HSE06 predicts that rhombohedral MgTiN$_{2}$ (space group R-3m) (+1% (0001) biaxial strain) has an out-of-plane strain ε$_{⊥}$ for the (0001) orientation of -0.330 %.

HSE06 gives monoclinic Ba$_{2}$SrCa$_{3}$Mg$_{6}$ (space group C2/m) a mean atomic volume of 36.0 A^3/atom.

HISS+SOC predicts that monoclinic MgHg$_{3}$S$_{2}$Te$_{2}$ (space group Pm) has a theoretical E$_{g}$ of 0.62 eV.

GFN1-xTB (tight binding) gives wurtzite boron phosphide (-0.8% axial strain in the [11-20] direction) (remark: without LO-TO splitting) a highest optical phonon frequency at Γ of 797 cm⁻¹. As measured, unstrained BP (zinc blende, F-43m) has a highest zone-centre phonon of 794 cm⁻¹ (300 K, Raman scattering).